DFT results

zinc blende indium(III) antimonide (space group F-43m)
functional: r²SCAN
cell volume per atom: 35 A^3/atom
observed: volume 33.98 Å³/atom (diffraction)

ordered Al2Sb0.5As0.5Bi (space group P-4m2), superlattice, 2/2 stacking
functional: GGA-PBEsol
cell volume per atom: 29 A^3/atom

Ti2CuRuNi2Al2 (space group P4mm), superlattice, 2/2 stacking
functional: GGA-PBE
cell volume per atom: 14 A^3/atom

FeCo2Ni (space group P4/mmm)
functional: DFT-LDA
cell volume per atom: 10 A^3/atom

TiSnO4 (space group Cmmm), 3 + 3 superlattice
functional: DFT-LDA
cell volume per atom: 11 A^3/atom

InSn (space group P4/mmm), superlattice, 1/1 stacking
functional: PET-OMAD-S (machine-learned potential)
remark: doubtful: it relaxed to a cell whose proportions differ from the given one's by over 8%
cell volume per atom: 26 A^3/atom

In2AlGaPAs3 (space group R3m), 1 + 1 superlattice
functional: PET-MAD-S 1.6 (machine-learned potential)
cell volume per atom: 25 A^3/atom

MgCu2-type SrPt2
functional: PET-OMat-S (machine-learned potential)
cell volume per atom: 20 A^3/atom